Computed values

[HSE06] tetragonal ordered BeGe₀.₅Si₀.₅As₂ (I4̄): volume = 19 Å³/atom
[PBEsol] orthorhombic ordered InP₀.₆Sb₀.₄ (Imm2), +1.5% biaxial strain parallel to (001): volume = 29 Å³/atom
[MACE-MPA-0 (machine-learned potential)] rhombohedral SmRbO₂ (R3̄m), uniaxial strain ε = +1.5% along [0001]: volume = 19 Å³/atom; vs measured: unstrained SmRbO2 (R-3m): volume = 18.23 Å³/atom (diffraction)
[EAM (force field)] orthorhombic Pt₂Co₃Mo₃ (Pmm2): volume = 14 Å³/atom
[BEEF-vdW] AlGa2 (I4/mmm): volume = 18 Å³/atom
[MACE-MPA-0 (machine-learned potential)] monoclinic Au₉NiAg₂ (C2/m): volume = 17 Å³/atom
[PET-OMat-S (machine-learned potential)] monoclinic ordered HgGeP₀.₅As₁.₅ (C2), -0.5% biaxial strain parallel to (001): volume = 26 Å³/atom
[r2SCAN] ScInAl2N4 (C2/m): volume = 10 Å³/atom
[r2SCAN+D3(BJ)] InBiSb2S3Te3 (Pm): volume = 29 Å³/atom
[r2SCAN] orthorhombic Ru₄Zr₃Ge₄ (Immm): volume = 17 Å³/atom
[PBEsol] rhombohedral SnCdPb₂Te₄ (R3m), 1.5 GPa: volume = 30 Å³/atom
[mBEEF] tetragonal Al₃Co₂Nb (P4/mmm): volume = 13 Å³/atom
[r2SCAN+D3(BJ)] triclinic C₁₆H₄Cl₄N₄ (P1̄), 6 GPa: volume = 10 Å³/atom; vs measured: C16H4Cl4N4 (P-1) at ambient pressure: volume = 12.89 Å³/atom (296 K, diffraction)
[PBEsol] orthorhombic Sc₂O₃ (Pbca), +3.6% biaxial strain parallel to (100): volume = 12 Å³/atom; vs measured: unstrained Sc2O3 (Ia-3): volume = 11.80 Å³/atom (diffraction)
[PET-OMat-S (machine-learned potential)] orthorhombic Ni₄VNb (Pmmn): volume = 12 Å³/atom
[mBEEF] monoclinic PbTl₂Br₄ (C2/m): volume = 38 Å³/atom
[HSE06] tetragonal YbFCl (P4/nmm) (remark: doubtful: two programs disagree under PBEsol): volume = 16 Å³/atom
[r2SCAN+rVV10] triclinic FeCuBr₂I₂ (P1), -1% biaxial strain parallel to (010): volume = 31 Å³/atom
[PET-OMAD-S (machine-learned potential)] MgZn2 (C2/c): volume = 16 Å³/atom; vs measured: MgZn2 (P63/mmc): volume = 16.23 Å³/atom (diffraction)
[PBEsol] Cs2U2O7 (C2/m), +1.5% biaxial strain in the (001) plane: volume = 20 Å³/atom
[PET-OMAD-S (machine-learned potential)] Li2HgBr4 (Fmm2): volume = 28 Å³/atom
[HSE06] rhombohedral AlGa₃N₃P (R3m): volume = 13 Å³/atom
[MACE-MPA-0 (machine-learned potential)] rhombohedral DyKTe₂ (R3̄m): volume = 36 Å³/atom
[r2SCAN+rVV10] trigonal TiWS₂Se₂ (P3m1): volume = 20 Å³/atom
[PBEsol] rhombohedral Pb₄MgS₅ (R3̄m), uniaxial strain ε = -1.5% along [112̄0]: volume = 24 Å³/atom
[MACE-MPA-0 (machine-learned potential)] trigonal Hf₆GeAs₂ (P3): volume = 19 Å³/atom
[PET-MAD-S 1.6 (machine-learned potential)] orthorhombic Sn₂GeTe₃ (Immm): volume = 31 Å³/atom
[r2SCAN+rVV10] orthorhombic Sn₂PbSe₃ (Immm): volume = 27 Å³/atom
[LDA] cubic W₃Ag (Fm3̄m): volume = 16 Å³/atom
[LDA] cassiterite (SnO₂), -2.25% biaxial strain parallel to (100): volume = 12 Å³/atom; vs measured: unstrained SnO2 (P42/mnm): volume = 11.91 Å³/atom (diffraction)
[PBEsol] hexagonal IrGa₆TeSe (P6̄2c): volume = 20 Å³/atom
[PBEsol] hexagonal FeS (P6̄m2), 6 GPa (remark: not the ground state): volume = 12 Å³/atom; vs measured: FeS (P-62c) at ambient pressure: volume = 15.10 Å³/atom (diffraction)